Simulation summary

When C8Si7Ti [No. 156] (-1.5% equibiaxial strain in (0001)) is calculated with GFN1-xTB (tight binding), the volume is 11.0 Å^3/atom. We ran r2SCAN on MgCdZn2S4 [P3m1] (+1% biaxial strain in the (0001) plane) and found that its volume is 22.0 Å^3/atom. When MnP-type platinum monogermanide (+2% [010] uniaxial strain) is calculated with PBE, the volume is 17.0 Å^3/atom. In the lab, unstrained PtGe (Pnma) shows a volume of 16.14 Å³/atom (diffraction). We ran CHGNet 0.3.0 (machine-learned potential) on WSnO4 [Pnna] (+1.2% biaxial strain in the (010) plane) and found that its volume is 14.7 Å^3/atom. In the lab, unstrained WSnO4 (Pnna) shows a volume of 13.65 Å³/atom (diffraction). When PdPt3Si2 [No. 38] (+2% equibiaxial strain in (010)) is calculated with MACE-MPA-0 (machine-learned potential), the volume is 14.9 Å^3/atom. When Ga4SSeTe2 [No. 156] (-0.8% [11-20] uniaxial strain) is calculated with MACE-MPA-0+D3(BJ) (machine-learned potential), the volume is 26.3 Å^3/atom. We ran r2SCAN on CuPd2Sn [No. 156] (external pressure of 8 GPa) and found that its volume is 15.6 Å^3/atom. When lead sulphide [No. 63] is calculated with rev-vdW-DF2, the volume is 26.0 Å^3/atom. Experimentally, PbS (Fm-3m) has a volume of 25.98 Å³/atom (200 K, diffraction). We ran PBE on NbS4V [No. 65] (+1% equibiaxial strain in (001)) and found that its volume is 19.5 Å^3/atom. When GeSiC2 [P3m1] (+2.4% biaxial strain in the (11-20) plane) is calculated with MACE-MPA-0 (machine-learned potential), the volume is 12.0 Å^3/atom. When Ge6PbSi4Sn [No. 21] is calculated with GFN1-xTB (tight binding), the volume is 25.1 Å^3/atom. We ran PBEsol on Co6NbTa [No. 187] (+2.4% equibiaxial strain in (0001)) and found that its volume is 12.0 Å^3/atom.